[DFT-LDA] Pb2SnCl6 (R-3m): lowest optical phonon at the zone centre (negative if imaginary) = 21.57 cm⁻¹
[AM05] Rb2NaRhI4Br2 (C2/m, monoclinic), at 4 GPa: volume = 30.6 Å³/atom
[RS-DDH] KIF6 (R-3): calculated smallest direct gap = 7.162 eV
[HISS+SOC] TaW2 (Cmmm, orthorhombic): calculated band gap = 0.00 eV
[GGA-PBEsol] Nb2Ni3RhAl6 (I4mm, tetragonal), at 10 GPa: lowest optical phonon at the zone centre (negative if imaginary) = 136.2 cm⁻¹
[r²SCAN] MnCoNiTl (F-43m): net magnetic moment = 1.37 μB/atom
[GGA-PBEsol] MgZnSe2 (R3m, rhombohedral), at 3 GPa: lowest optical phonon at the zone centre (negative if imaginary) = 45.21 cm⁻¹, mean lattice thermal conductivity at 300 K = 9.731 W/(m K), lattice thermal conductivity across the c axis at 300 K = 10.21 W/(m K), lattice thermal conductivity along the c axis at 300 K = 8.773 W/(m K), mean lattice thermal conductivity at 300 K with a single isotope of each element = 10.13 W/(m K)
[AM05] BaMgAu2 (R-3m, rhombohedral): elastic constant C13 = 28.15 GPa, elastic constant C33 = 64.76 GPa, elastic constant C44 = 23.49 GPa, Poisson's ratio (Hill average) = 0.275, longitudinal speed of sound in a polycrystal = 3.111 km/s, transverse speed of sound in a polycrystal = 1.734 km/s
[AM05] Ag2SiSe3 (Imm2) (remark: doubtful: it includes the strain energy of another functional's geometry): formation energy = -0.21 eV/atom
[B3LYP] Cd2Be2SSe3 (P3m1, trigonal): calculated smallest direct gap = 2.475 eV
[GGA-PBEsol] Zr3Si3N8 (R-3m): volume = 10.8 Å³/atom
[MACE-MPA-0 (machine-learned potential)] Mg4SeTe3 (R3m, rhombohedral), -1.6% biaxial strain in the (0001) plane: energy relative to the unstrained cell = 3.863 meV/atom, mean in-plane stress, positive in tension = -1.228 GPa
[r²SCAN] CaCo2GeP (I4mm, tetragonal), on the lattice of SrCo2GeP: mean distance to the nearest neighbour = 2.405 Å, mean distance from the Ca site to its 12 nearest neighbours = 3.240 Å
[GGA-PBEsol] In2Al2S2TeSe (Pm, monoclinic): volume = 23.9 Å³/atom
[r²SCAN] ZrSnO4 (Cmmm, orthorhombic): volume = 12.5 Å³/atom
[r2SCANh] KNaMg2Bi2 (P4mm, tetragonal): calculated band gap = 1.11 eV
[GGA-PBEsol] BaNa2SnS2Se2 (C2, monoclinic) (remark: without LO-TO splitting): highest zone-center phonon frequency = 333 cm-1
[SevenNet-0 (machine-learned potential)] CsBaCO3F (P-6m2, hexagonal): formation energy = -2.44 eV/atom
[DD-r2SCANH] InGa4PAs4 (R3m, rhombohedral): calculated smallest direct gap = 0.929 eV
[HSE] PtPdAl2 (Fm-3m): density of states within about 0.2 eV of the Fermi level = 0.257 states/eV per atom, mean Fermi velocity = 12.25 10⁵ m/s
[r²SCAN] Hf2O (P-3m1, trigonal), on the lattice of Ti2O: resistivity times mean free path, ρλ (in the basal plane) = 20.66 10⁻¹⁶ Ω m², resistivity times mean free path, ρλ (along c) = 11.32 10⁻¹⁶ Ω m²
[BEEF-vdW] PdZr2 (I4/mcm): formation energy = -0.43 eV/atom
[N12-SX] HfZrMoRh (P4mm, tetragonal): density of states within about 0.2 eV of the Fermi level = 0.524 states/eV per atom, mean Fermi velocity = 5.342 10⁵ m/s
[rVV10] ZrSnPt3Se10 (P3m1, trigonal): elastic constant C33 = 41.16 GPa, elastic constant C44 = 14.69 GPa, Poisson's ratio (Hill average) = 0.277
[GGA-PBEsol] BAl6P6As (R3m): volume = 19.5 Å³/atom
[GGA-PBEsol] SC16 GaAs (Pa-3, cubic), +0.75% biaxial strain in the (111) plane: volume = 21.0 Å³/atom; vs experiment: unstrained GaAs (F-43m): volume 22.59 Å³/atom (diffraction)
[GGA-PBEsol] GeSn4C (Cm, monoclinic): volume = 25.4 Å³/atom
[HSE06+D3(BJ)] HfSnSe3S (Cm): formation energy = -1.04 eV/atom
[r²SCAN] hexagonal La2O3 (P-3m1, trigonal), +2.4% biaxial strain in the (10-10) plane: volume = 16.7 Å³/atom; vs experiment: unstrained La2O3 (Ia-3): volume 18.62 Å³/atom (diffraction)
[MACE-MPA-0 (machine-learned potential)] CaInAlGe2 (P3m1, trigonal): formation energy = -0.29 eV/atom
[r2SCAN+SOC] TaTi2N3 (P31m, trigonal): calculated band gap = 0.00 eV
[PET-OMat-S (machine-learned potential)] SrCaO2 (R-3m, rhombohedral): elastic constant C44 = 62.72 GPa, Poisson's ratio (Hill average) = 0.229, longitudinal speed of sound in a polycrystal = 6.446 km/s, transverse speed of sound in a polycrystal = 3.820 km/s, elastic Debye temperature = 501.4 K